{"formula": "InS", "case": "isolated sheet, double layer, interlayer rotation 180°, S at the In top site", "xc": "HSE06@PBE", "calculated bandgap [eV]": 2.1}
{"formula": "PbBr2", "case": "isolated sheet, double layer, interlayer rotation 180°, Br at the Pb top site", "xc": "HSE06@PBE", "calculated bandgap [eV]": 3.5}
{"formula": "WVO4", "sg": "Pnc2", "xc": "HSEsol", "calculated bandgap [eV]": 0.0}
{"formula": "cubic Mg2Si", "xc": "DFT (PBEsol)", "remark": "doubtful: the gap is so narrow that the bands may be crossed or inverted", "calculated bandgap [eV]": 0.1, "measured": "band gap 0.77 eV (cubic)"}
{"formula": "Sr2SeS", "sg": "P4/nmm", "case": "2 + 2 superlattice", "xc": "HSE06@PBE", "calculated bandgap [eV]": 3.3}
{"formula": "ordered YAuSn0.5Ge0.5", "sg": "P3m1", "case": "(1,1) superlattice", "xc": "DFT (r2SCAN)", "calculated bandgap [eV]": 0.0}
{"formula": "Sb2Se2Te", "case": "isolated sheet, 2L, parallel orientation, Se eclipsing Se", "xc": "PBE+D3(BJ)", "calculated bandgap [eV]": 0.7}
{"formula": "BiSbSe2Te", "case": "isolated sheet", "xc": "hybrid DFT (HSE06)", "calculated bandgap [eV]": 1.3}
{"formula": "Ni3N", "sg": "P6322", "xc": "DFT (PBEsol)", "calculated bandgap [eV]": 0.0}
{"formula": "HfN", "sg": "P63/mmc", "xc": "DFT-LDA", "calculated bandgap [eV]": 0.0, "measured": "HfN (Fm-3m): band gap 0 eV (a metal, no gap)"}
{"formula": "ordered In0.5Ga0.5S", "case": "isolated sheet, bilayer, parallel stacking, S over Ga", "xc": "PBE+D3", "calculated bandgap [eV]": 1.4}
{"formula": "ordered W0.5Mo0.5SeTe", "sg": "P3m1", "xc": "GW (G0W0 from PBE)", "remark": "doubtful", "calculated bandgap [eV]": 1.1}
{"formula": "SnPbSi2Ge4", "sg": "P3m1", "case": "2 + 2 superlattice", "xc": "hybrid DFT (HSE06)", "remark": "doubtful: the step to a band edge, which was taken from another method's bands, may not hold here", "calculated bandgap [eV]": 0.0}
{"formula": "Cu2ScGaO4", "sg": "P-6m2", "case": "2 + 2 superlattice", "xc": "LDA+U", "calculated bandgap [eV]": 1.3}
{"formula": "ordered Ta0.5Nb0.5C", "sg": "Pmm2", "xc": "DFT (PBEsol)", "calculated bandgap [eV]": 0.0}
{"formula": "Pt3Se4Te2", "case": "isolated sheet, bilayer, parallel stacking, Se over Te", "xc": "PBE+D3(BJ)", "calculated bandgap [eV]": 0.0}
{"formula": "Hf2CN", "sg": "P4/mmm", "case": "(1,1) superlattice", "xc": "vdW-DF-cx", "calculated bandgap [eV]": 0.0}
{"formula": "SrPbPI", "case": "isolated sheet, bilayer, parallel stacking, Pb over Sr", "xc": "rev-vdW-DF2", "calculated bandgap [eV]": 0.0}
{"formula": "MnS2", "case": "isolated sheet, 2L, parallel orientation, S eclipsing S", "xc": "DFT-LDA", "calculated bandgap [eV]": 0.0}
{"formula": "infinite-layer CaCoO2", "sg": "P4/mmm", "xc": "WC", "calculated bandgap [eV]": 0.0}
{"formula": "Bi2Te3", "case": "sheet", "xc": "hybrid DFT (HSE06)", "calculated bandgap [eV]": 1.5}
{"formula": "2H-WSSe", "sg": "P63mc", "xc": "DFT-LDA", "calculated bandgap [eV]": 0.8, "measured": "WSSe (P3m1): optical gap 1.89 eV (film, 1 layer, 4 K, reflectance contrast and photoluminescence)"}
{"formula": "ordered GaTe0.5Se0.5", "case": "isolated sheet", "xc": "hybrid DFT (HSE06)", "calculated bandgap [eV]": 2.1}
{"formula": "Sn2Ge2SSe3", "sg": "Pm", "case": "2 + 2 superlattice", "xc": "GW (G0W0 from PBE)", "calculated bandgap [eV]": 0.7}
{"formula": "CoI2", "case": "sheet, two layers, parallel, I over I", "xc": "DFT-LDA", "calculated bandgap [eV]": 0.0}
{"formula": "NaAgO", "sg": "P4/nmm", "case": "(1,1) superlattice", "xc": "hybrid DFT (HSE06)", "calculated bandgap [eV]": 0.7}
{"formula": "rock-salt BaTe", "sg": "Fm-3m", "xc": "r2SCANh", "calculated bandgap [eV]": 2.3}
{"formula": "ordered Cd0.25Hg0.25Zn0.5Te", "sg": "P3m1", "case": "(1,1) superlattice", "xc": "HSE06@PBE", "calculated bandgap [eV]": 1.1}
{"formula": "ordered W0.5Mo0.5SeS", "sg": "P3m1", "case": "(2,2) superlattice", "xc": "GW (G0W0 from PBE)", "remark": "doubtful", "calculated bandgap [eV]": 1.3, "measured": "W0.5Mo0.5SeS (alloy, P63/mmc): optical gap 1.74 eV (nanostructure, UV-Vis absorbance)"}
{"formula": "WTe2", "case": "isolated sheet, double layer, interlayer rotation 180°, Te at the W top site", "xc": "DFT (PBE)", "calculated bandgap [eV]": 1.1}
{"formula": "Rb2KAuO", "sg": "P4/mmm", "xc": "HSE06@PBE", "calculated bandgap [eV]": 1.5}
{"formula": "ordered AlAs0.5Sb0.5", "sg": "R3m", "xc": "PBE0", "calculated bandgap [eV]": 1.9}